First-principles data

c-hafnium(IV) nitride, +1.5% biaxial strain in the (110) plane
functional: hybrid DFT (HSE06)
calculated electronic band gap: 1.90 eV
measured: unstrained Hf3N4 (I-43d): band gap 2.05 eV (soft X-ray absorption and emission spectroscopy)

rhombohedral P$_{3}$Se$_{4}$ (R-3m)
functional: hybrid DFT (HSE06)
calculated electronic band gap: 0.00 eV

trigonal InGaWO$_{6}$ (P-31c), -0.5% uniaxial strain along [0001]
functional: DFT (r2SCAN)
calculated electronic band gap: 3.05 eV

corundum-type Mg$_{4}$Ta$_{2}$O$_{9}$ (P-3c1), -0.75% biaxial strain in the (0001) plane
functional: hybrid DFT (HSE06)
calculated electronic band gap: 6.05 eV